Calculated properties

orthorhombic FeNi₃ in No. 59 / DFT (PBE) / average DOS within approximately ±0.2 eV of the Fermi level: 0.901 states/eV per atom / spin polarisation near the Fermi level: -63.15 % / largest local magnetic moment (spin contribution): 2.809 μ_B [expt.: FeNi3 (Cu3Au type (L1_2), Pm-3m): ordered moment = 2.97 μB (for Fe, 298 K, neutron diffraction and magnetization)]
orthorhombic Cu₂GeSiSr₂ in No. 25, ε_biax = -2% in the (001) plane / DFT (PBEsol) / average DOS within approximately ±0.2 eV of the Fermi level: 0.595 states/eV per atom / strain energy: 5.116 meV atom⁻¹ / average in-plane stress (tensile positive): -1.780 GPa
monoclinic Co₄NbSi₄Zr in No. 12 / DFT (PBEsol) / average DOS within approximately ±0.2 eV of the Fermi level: 0.499 states/eV per atom
rhombohedral ordered NiGe₀.₂₅Si₀.₇₅ in No. 146, ε_biax = +1.2% in the (0001) plane / DFT (PBEsol) / average DOS within approximately ±0.2 eV of the Fermi level: 0.356 states/eV per atom / strain energy: 2.548 meV atom⁻¹ / average in-plane stress (tensile positive): 2.945 GPa
Heusler MnPd₂Sb / PW91 / average DOS within approximately ±0.2 eV of the Fermi level: 0.380 states/eV per atom / Fermi-surface average of v_F: 6.005 10⁵ m/s / spin polarisation near the Fermi level: -12.62 % / largest local magnetic moment (spin contribution): 4.078 μ_B [expt.: ordered moment = 4.4 μB (for Mn, magnetic and neutron diffraction study)]
hexagonal Co₃Si₂ in No. 187 / AM05 / average DOS within approximately ±0.2 eV of the Fermi level: 1.003 states/eV per atom / spin polarisation near the Fermi level: -20.88 % / largest local magnetic moment (spin contribution): 0.357 μ_B
Ti2MoReSeS7, sheet / DFT (PBE) / average DOS within approximately ±0.2 eV of the Fermi level: 0.247 states/eV per atom
monoclinic Se in No. 12, pressurized to 1.5 GPa / DFT (PBE) (remark: doubtful) / average DOS within approximately ±0.2 eV of the Fermi level: 0.175 states/eV per atom
Al2NP in P-3m1 / DFT (PBEsol) / average DOS within approximately ±0.2 eV of the Fermi level: 0.299 states/eV per atom / Fermi-surface average of v_F: 9.835 10⁵ m/s
tetragonal CoPtSi₂ in No. 123 / DFT (PBEsol) / average DOS within approximately ±0.2 eV of the Fermi level: 0.605 states/eV per atom / Fermi-surface average of v_F: 5.054 10⁵ m/s
orthorhombic Co₂Fe₃Ni in No. 65, lattice parameters set to Fe₃Co₂Pd values / revPBE / average DOS within approximately ±0.2 eV of the Fermi level: 0.990 states/eV per atom / spin polarisation near the Fermi level: -69.65 % / largest local magnetic moment (spin contribution): 2.914 μ_B
cubic GeIn in No. 221 / SCAN / average DOS within approximately ±0.2 eV of the Fermi level: 0.475 states/eV per atom / Fermi-surface average of v_F: 12.89 10⁵ m/s
monoclinic PtSSe in No. 12 / DFT (LDA) (remark: doubtful) / average DOS within approximately ±0.2 eV of the Fermi level: 0.175 states/eV per atom
monoclinic Al₂Ni₃Sb₂ in No. 8, under +3.6% shear between [001] and [010] / DFT (PBE) / average DOS within approximately ±0.2 eV of the Fermi level: 0.418 states/eV per atom / strain energy: 4.348 meV atom⁻¹ / τ_shear: 2.348 GPa
hexagonal CHfWZr in No. 187 / DFT (r2SCAN) / average DOS within approximately ±0.2 eV of the Fermi level: 0.809 states/eV per atom
rhombohedral CoNiSi₄ in No. 166, +1.5% uniaxial deformation along [0001] / revTPSS / average DOS within approximately ±0.2 eV of the Fermi level: 0.179 states/eV per atom
CaLaTi2O6 in Fm-3m, at 6 GPa / PBE+U+SOC / average DOS within approximately ±0.2 eV of the Fermi level: 0.286 states/eV per atom
Ti4HfCN4 in R3m, -1.5% biaxial strain in the (0001) plane / DFT (LDA) / average DOS within approximately ±0.2 eV of the Fermi level: 0.340 states/eV per atom / strain energy: 7.860 meV atom⁻¹ / average in-plane stress (tensile positive): -8.786 GPa
orthorhombic B₂HfW in No. 38 / DFT (PBEsol) / average DOS within approximately ±0.2 eV of the Fermi level: 0.170 states/eV per atom / Fermi-surface average of v_F: 4.914 10⁵ m/s
monoclinic PtTe₄V in No. 10 / DFT (PBE) / average DOS within approximately ±0.2 eV of the Fermi level: 0.596 states/eV per atom / spin polarisation near the Fermi level: 48.81 % / largest local magnetic moment (spin contribution): 1.881 μ_B
orthorhombic Ge₂Si₂Ti₃V in No. 47, pressurized to 8 GPa / DFT (PBE) / average DOS within approximately ±0.2 eV of the Fermi level: 0.641 states/eV per atom
B11 CuTi, ε_biax = +0.75% in the (110) plane / DFT (PBEsol) / average DOS within approximately ±0.2 eV of the Fermi level: 0.603 states/eV per atom / Fermi-surface average of v_F: 3.826 10⁵ m/s / strain energy: 1.181 meV atom⁻¹ / average in-plane stress (tensile positive): 2.005 GPa
orthorhombic Mo₂PdPt₃ in No. 25 / LDA (VWN) / average DOS within approximately ±0.2 eV of the Fermi level: 0.612 states/eV per atom
AuBiSnTe₄, free-standing 2D crystal / DFT (PBE) / average DOS within approximately ±0.2 eV of the Fermi level: 0.696 states/eV per atom